Simulation summary

vacancy-ordered double perovskite Rb2PtCl6 (Fm-3m) / DFT (r2SCAN) / volume 27 Å³/atom; vs experiment: volume 26.81 Å³/atom (diffraction)
Al1 Cu2 Ti1 (Fm-3m), pressure: 4 GPa / EAM (force field) / volume 14 Å³/atom; vs experiment: Al1 Cu2 Ti1 (Fm-3m) at ambient pressure: volume 13.66 Å³/atom (diffraction)
Rh2 Si2 Y1 (I4/mmm) / DFT (r2SCAN) / volume 16 Å³/atom
Al1 As1 B2 P2 (I-4m2) / r2SCAN+D4 / volume 15 Å³/atom